hybrid DFT (HSE06) gives B2PN (No. 115) (under biaxial strain of -0.8% in the (001) plane) a calculated band gap E_g of 1.39 eV.

PW91 gives ordered BaTi0.5Zr0.5O3 (No. 225) a calculated band gap E_g of 2.41 eV. As measured, BaTi0.5Zr0.5O3 (alloy, Pm-3m) has a band gap of 3.3 eV (diffuse reflectance).

DFT-LDA gives rock-salt AgF (Fm-3m) (+1% biaxial strain in the (110) plane) a mean Fermi velocity ⟨v_F⟩ of 2.280 10⁵ m/s, a strain energy per atom of -0.338 meV per atom and a mean in-plane stress (negative in compression) of -0.277 GPa.

MACE-MPA-0 (machine-learned potential) gives PbSiGe2 (No. 25) an average volume per atom of 26.5 Å3/atom.